{"formula": "ScxIn1−xN (x = 0.877)", "sg": "Fm-3m", "case": "substitutionally disordered alloy", "xc": "r2SCAN meta-GGA", "ΔEf [eV/atom]": -1.89}
{"formula": "SrMg2As2", "sg": "P-3m1", "case": "(10-11) surface, ending in Mg over As", "xc": "r2SCAN+rVV10", "outward displacement of the outermost Mg atoms relative to the slab centre [Å]": -0.32}
{"formula": "CdZnTe2", "sg": "R3m", "case": "(11-20) surface, ending in CdZnTe2 over CdZnTe2", "xc": "r2SCAN+rVV10", "calculated surface bandgap Eg [eV]": 1.24}
{"formula": "hexagonal Mo4NiZr9", "sg": "P63/mmc", "xc": "r2SCAN meta-GGA", "atomic volume [Å^3/atom]": 20.2}
{"formula": "baddeleyite-type HfO2", "case": "interstitial aluminum", "xc": "r2SCAN with HSE06 band edges", "remark": "further charges may be stable", "charge-state transition level (1+/3+) referenced to the VBM [eV]": 4.36, "charge-state transition level (1+/3+) under the CBM [eV]": 1.33}
{"formula": "B1 PbSe", "xc": "r2SCAN+rVV10", "atomic volume [Å^3/atom]": 28.9, "experiment": "volume = 28.71 Å³/atom (diffraction)"}
{"formula": "Li2ZnSnSe4", "sg": "Pc", "case": "Mg on Li's site, site 2a at 0.25 0.34 0.76", "xc": "r2SCAN with HSE06 band edges", "number of unpaired electrons in the +1 charge state": 0.00, "number of unpaired electrons in the 0 charge state": 1, "number of unpaired electrons in the -1 charge state": 0.00}
{"formula": "SmRu2Ge2", "sg": "I4/mmm", "case": "(101) surface, ending in Ge over Ru", "xc": "r2SCAN meta-GGA", "outward displacement of the outermost Ge atoms relative to the slab centre [Å]": 0.02}
{"formula": "tetragonal InPd2Y2", "sg": "P4/mbm", "case": "(100) surface plane, top layer Pd, then Y", "xc": "r2SCAN meta-GGA", "vacuum work function [eV]": 3.68}
{"formula": "Cu2HgSnS4", "sg": "I-42m", "xc": "r2SCAN meta-GGA", "electronic density of states N(EF) with SO coupling [per eV per atom]": 0.002}
{"formula": "orthorhombic GaO", "sg": "Imm2", "case": "(010) surface plane, top layer Ga, then 2 O", "xc": "r2SCAN meta-GGA", "surface energy [J/m2]": 1.32}
{"formula": "rhombohedral GaPtSc4Zn2", "sg": "R-3m", "case": "(10-11) surface plane, top layer half a plane of Ga, then Sc", "xc": "r2SCAN meta-GGA", "outward displacement of the outermost Ga atoms relative to the slab centre [Å]": -0.23}